Calculations on AgCu₅Sn₂ (Pm) with PET-MAD-S 1.6 (machine-learned potential) yield an atomic volume of 14.9 Å³ per atom. With r2SCAN, we obtain for KAlHf₂O₆ (P4/mmm) an atomic volume of 13.1 Å³ per atom. With r2SCAN, we obtain for C15 LaNi₂ (Fd-3m) ((001) plane strained biaxially by -4.5%) an atomic volume of 15.7 Å³ per atom. When unstrained LaNi2 (Fd-3m) is measured, the volume is 16.80 Å³/atom (diffraction). Calculations on InAlAsP (Pmm2) (+1% [100] uniaxial strain) with PBE yield an atomic volume of 25.0 Å³ per atom.